Computed values

DFT-PBEsol run on cubic barium zirconate, on the lattice of PbZrO3 finished: ε(0) = 61; vs expt.: unstrained BaZrO3 (perovskite, Pm-3m): static permittivity 43 (298 K)
DFT-PBEsol run on Ga2O3 (R3m) finished: ε(0) = 21; vs expt.: Ga2O3 (C2/m): static permittivity 9.8
DFT-PBE run on GaInO3 (P63/mmc) finished: ε(0) = 13
DFT-PBEsol run on ordered Mg0.5Zn0.5O (R3m) finished: ε(0) = 8
PBE+D3(BJ) run on CdCl2 (R-3m), +1% biaxial strain in the (0001) plane finished: ε(0) = 7
DFT-PBE run on Al2GaInO6 (R3) finished: ε(0) = 14
DFT-PBE run on ClO3Rb (R3m), +1.6% uniaxial strain along [1-100] finished: ε(0) = 6
DFT-PBE run on tetragonal strontium hafnate, +2.25% uniaxial strain along [100] finished: ε(0) = 50; vs expt.: unstrained SrHfO3 (Pnma): static permittivity 31 (ceramic, at 1 MHz)
DFT-PBEsol run on CuAlO2 (P63/mmc), on the lattice of CuGaO2 finished: ε(0) = 10; vs expt.: unstrained CuAlO2 (R-3m): static permittivity 9.3 (single crystal, in the basal plane, infrared reflectance and fringe fit)
DFT-r2SCAN run on In2N4ScY (R-3m), -4.5% uniaxial strain along [11-20], other dimensions held finished: ε(0) = 35
DFT-PBE run on strontium cerate (P3m1), -4.5% biaxial strain in the (0001) plane finished: ε(0) = 21
DFT-PBEsol run on Mg3Zn2CdS3Se3 (P31m), +1.2% uniaxial strain along [0001] finished: ε(0) = 9